First-principles data

formula, space group, functional, remark, result, experiment
La2Y3Ta2O12, "C2/m, No. 12", r²SCAN, -, average volume per atom 14.2 Å^3/atom, -
LaGaSi, "P-6m2, No. 187", GGA-PBEsol, -, mean density of states in a window of roughly ±0.2 eV centred on EF 0.269 states/eV per atom; intraband plasma frequency ωp (E ∥ c) 2.309 eV; directionally averaged resistivity–mean free path product 34.93 10⁻¹⁶ Ω m²; ρλ perpendicular to the c-axis 30.79 10⁻¹⁶ Ω m²; c-axis resistivity–mean free path product 47.78 10⁻¹⁶ Ω m², -
ZrNbPd2Ga2, Pm, GGA-PBEsol, -, mean density of states in a window of roughly ±0.4 eV centred on EF 0.572 states/eV per atom; highest zone-center phonon frequency of the computed cell 250.9 cm^-1; formation energy referenced to the I4mm phases of NbPdGa and ZrPdGa 6.689 meV/atom, -
Al5P2AsSb2, "I-4m2, No. 119", PET-MAD-S 1.6 (machine-learned potential), -, GH 36.87 GPa; isotropic Young's modulus in the Voigt–Reuss–Hill (VRH) scheme 92.86 GPa; elastic modulus C11 118.0 GPa; elastic modulus C12 26.92 GPa; elastic modulus C13 47.47 GPa; elastic modulus C33 98.66 GPa, -
In5AlP6, P3m1, PET-MAD-S 1.6 (machine-learned potential), -, elastic modulus C44 27.39 GPa; Hill-averaged Poisson ratio 0.291; empirically estimated Vickers hardness 4.936 GPa; longitudinal sound velocity vl (polycrystalline) 5.029 km/s; transverse acoustic velocity vT in polycrystalline form 2.730 km/s; Debye temperature (elastic) 310.8 K, -
CuIn3P2S2, "P-4m2, No. 115", HSE12s, without LO-TO splitting, highest Γ-point phonon frequency 352 cm^-1, -
SrBa2Zn2Ga2, R-3m, PET-OMat-S (machine-learned potential), -, lowest optical phonon frequency at Γ (imaginary shown as negative) 29.97 cm^-1, -
MgS (magnesium sulfide), "P63mc, No. 186", GGA-PBEsol, without LO-TO splitting, highest Γ-point phonon frequency 410 cm^-1, MgS (Fm-3m): highest zone-centre phonon 240 cm⁻¹ (infrared spectroscopy)